Simulation summary

A15 InNb3, under biaxial strain of -1% in the (110) plane
functional: r2SCAN+SOC
theoretical bandgap energy: 0.0 eV
observed: unstrained InNb3 (Pm-3n): band gap 0 eV (a metal, no gap)

Bi4O7 (P-1), -1.5% biaxial strain in the (100) plane
functional: r2SCAN+D4
theoretical bandgap energy: 1.5 eV
observed: unstrained Bi4O7 (P-1): band gap 1.82 eV (powder, UV-vis diffuse reflectance)

SnNbTiHf (P4mm)
functional: rVV10
theoretical bandgap energy: 0.0 eV

Zr2Cd3Cs2S8 (P-1)
functional: DD-PBE0
theoretical bandgap energy: 3.9 eV

Ga2Al2N3As (Cmm2)
functional: HSE06
theoretical bandgap energy: 0.3 eV

FeVF6 (R-3), under biaxial strain of +2% in the (0001) plane
functional: HSE06
remark: doubtful: the cell's symmetry or starting geometry may have kept it from a lower structure
theoretical bandgap energy: 2.3 eV

PtZrHfSe6 (Cm)
functional: GW (G₀W₀@HSE06)
theoretical bandgap energy: 1.4 eV

ZnCrNb2 (P4/mmm)
functional: HSE06
theoretical bandgap energy: 0.0 eV

CuGa3P2Te2 (P-4m2)
functional: r2SCANh
theoretical bandgap energy: 1.1 eV

Zn3Cd2MgSe6 (P3m1), cell parameters taken from MgCd2Zn3S6
functional: PBEsol
theoretical bandgap energy: 1.0 eV

AlInTe3 (P2_1/m), shear strain of +1.2% between the [010] and [001] directions
functional: HSE06+D3
theoretical bandgap energy: 1.1 eV

Si3C (R3m)
functional: HSE06
theoretical bandgap energy: 0.0 eV

CdRbP (P-6m2)
functional: v2-sregTM
theoretical bandgap energy: 0.3 eV

ordered CaLaAgSe0.5S2.5 (Cm)
functional: HSE06
theoretical bandgap energy: 1.7 eV

Nb2TaCN2 (Cm)
functional: r2SCAN-L
theoretical bandgap energy: 0.0 eV

hexagonal NbB2, under biaxial strain of -1.6% in the (10-10) plane
functional: MS2
theoretical bandgap energy: 0.0 eV
observed: unstrained NbB2 (AlB2 type, P6/mmm): band gap 0 eV (a metal, no gap)

PbZr2GeS6Se2 (Cm), under biaxial strain of +1% in the (100) plane
functional: LDA (VWN)
theoretical bandgap energy: 0.5 eV

Al3GaYN5 (Imm2), +1.5% biaxial strain in (100), no Poisson relaxation
functional: PBE0
theoretical bandgap energy: 3.8 eV

AlAuCa (P-62m), cell parameters taken from CaCuAl
functional: r2SCAN+SOC
theoretical bandgap energy: 0.0 eV

Zn3BeS4 (I-42m)
functional: M06
theoretical bandgap energy: 4.6 eV

Hf2CN4 (P-3m1)
functional: HSE06
theoretical bandgap energy: 3.5 eV

CrB-type YGe, under biaxial strain of -0.8% in the (001) plane
functional: WC
theoretical bandgap energy: 0.0 eV
observed: unstrained YGe (Cmcm): band gap 0 eV (metallic, no gap)

1T-VTe2, under biaxial strain of -3% in the (0001) plane
functional: HSE06+D3(BJ)
theoretical bandgap energy: 0.0 eV

CuSn (R-3m)
functional: r2SCAN+rVV10
theoretical bandgap energy: 0.0 eV